Simulation summary

r2SCAN+rVV10 run on Th₃AsO₅ (C2/m) finished: atomic volume = 16.0 Å3/atom
DFT (PBE) run on K₃Ba₅Au₁₀Sn₂ (R3̄m), NM calculation finished: atomic volume = 34.8 Å3/atom
DFT (r2SCAN) run on Ge₂SiO₆ (C2) finished: atomic volume = 13.2 Å3/atom
r2SCAN+rVV10 run on SrCuSi (P6₃/mmc) finished: atomic volume = 22.4 Å3/atom
vdW-DF-cx run on Ruddlesden–Popper Cs₂SnI₂Cl₂ finished: atomic volume = 41.6 Å3/atom
DFT (r2SCAN) run on Li₂Mg₃F₈ (C2/m) finished: atomic volume = 10.3 Å3/atom
DFT (r2SCAN) run on Ba₂H₂Te (I4/mmm) finished: atomic volume = 27.0 Å3/atom
DFT (r2SCAN) run on K₂Cu₉S₆ (C2) finished: atomic volume = 16.9 Å3/atom
r2SCAN+U run on La₂CoAlO₆ (R3̄) finished: atomic volume = 10.9 Å3/atom
r2SCAN+rVV10 run on SrBiO2Cl (Cmcm) finished: atomic volume = 19.6 Å3/atom
r2SCAN+rVV10 run on Cs2CaCl4 (I4/mmm) finished: atomic volume = 34.8 Å3/atom
DFT (r2SCAN) run on ScZrV₂Ge₂ (P4mm) finished: atomic volume = 17.1 Å3/atom
DFT (r2SCAN) run on Pb₃Br₂F₄ (I4/mmm) finished: atomic volume = 20.8 Å3/atom
DFT (PBE) run on SrTaN2 (R-3m) finished: atomic volume = 13.3 Å3/atom
DFT (r2SCAN) run on Na₂PtO₂ (Immm) finished: atomic volume = 13.5 Å3/atom; vs measured: volume = 13.71 Å³/atom (diffraction)
DFT (r2SCAN) run on Ta₂S (P4/nmm) finished: atomic volume = 17.4 Å3/atom; vs measured: Ta2S (Pbcm): volume = 17.35 Å³/atom (diffraction)
r2SCAN+rVV10 run on δ-MoN (P6₃mc) finished: atomic volume = 10.0 Å3/atom; vs measured: volume = 10.01 Å³/atom (diffraction)
DFT (r2SCAN) run on SmRh3B2 (P6/mmm) finished: atomic volume = 13.3 Å3/atom; vs measured: volume = 13.25 Å³/atom (diffraction)
DFT (r2SCAN) run on Pt₃CuB (P3m1) finished: atomic volume = 13.1 Å3/atom
r2SCAN+rVV10 run on K₂BeO₂ (P2₁/c) finished: atomic volume = 15.5 Å3/atom
optB86b-vdW run on KAs4O6I (P6/mmm) finished: atomic volume = 18.4 Å3/atom; vs measured: volume = 18.45 Å³/atom (diffraction)
r2SCAN+rVV10 run on Na2ScBr4F (I4/m) finished: atomic volume = 27.9 Å3/atom
DFT (r2SCAN) run on Ru₂AuAl₃ (Cmmm) finished: atomic volume = 13.9 Å3/atom
r2SCAN+rVV10 run on LiNiIn₂ (Fm3̄m) finished: atomic volume = 15.8 Å3/atom
rev-vdW-DF2 run on 1T-Nb₂CS₂ finished: atomic volume = 15.9 Å3/atom; vs measured: volume = 15.82 Å³/atom (diffraction)
r2SCAN+U run on KBaNiF₇ (P2₁/m), NM calculation finished: atomic volume = 15.2 Å3/atom
DFT (r2SCAN) run on CaAuCl (R3̄m) finished: atomic volume = 27.1 Å3/atom
DFT (r2SCAN) run on LuSF (P-3m1) finished: atomic volume = 18.3 Å3/atom; vs measured: LuSF (R-3m): volume = 18.72 Å³/atom (diffraction)
r2SCAN+rVV10 run on Na3OI (Pm-3m) finished: atomic volume = 20.0 Å3/atom
DFT (r2SCAN) run on WO₃ (P6mm) finished: atomic volume = 15.2 Å3/atom; vs measured: WO3 (P21/c): volume = 13.24 Å³/atom (diffraction)
DFT (r2SCAN) run on Nd₃Cu₄Ge₄ (Immm) finished: atomic volume = 18.8 Å3/atom
DFT (r2SCAN) run on LuYO₂S (P3m1) finished: atomic volume = 15.9 Å3/atom